CuCr2S4 (Fd-3m) by r2SCAN => V/N 17 Å^3/atom; vs experiment: volume = 16.88 Å³/atom (diffraction)
rubidium hexachlorotechnetate(IV) (Fm-3m) by r2SCAN+rVV10 => V/N 27 Å^3/atom
Ga3BN4 (Cm) by r2SCAN => V/N 10 Å^3/atom
cementite-type triiron boride by r2SCAN => V/N 10 Å^3/atom
LiSnCl3 (R3c) by r2SCAN+rVV10 => V/N 24 Å^3/atom
holmium aluminate (Pnma) by r2SCAN+U => V/N 10 Å^3/atom; vs experiment: volume = 10.17 Å³/atom (diffraction)
F6MnTl (P-1) by r2SCAN+U => V/N 14 Å^3/atom
AlCdSbTe (R3m) by r2SCAN+rVV10 => V/N 32 Å^3/atom
C4H4N8 (P21/c) by r2SCAN => V/N 10 Å^3/atom; vs experiment: volume = 10.39 Å³/atom (93 K, diffraction)
Co2FeSc (R-3m) by r2SCAN => V/N 14 Å^3/atom
GeSi2Ti5 (I4/mcm) by r2SCAN => V/N 16 Å^3/atom
GeZr2 (I4/mcm) by r2SCAN => V/N 20 Å^3/atom
CuPd2Ti2 (Cmcm) by r2SCAN => V/N 15 Å^3/atom
Ba6Ga4O15Y2 (P2/c) by r2SCAN => V/N 16 Å^3/atom
BaPt3Si (P4mm) by r2SCAN => V/N 20 Å^3/atom
Ni3P4Th2 (P-4m2) by r2SCAN => V/N 16 Å^3/atom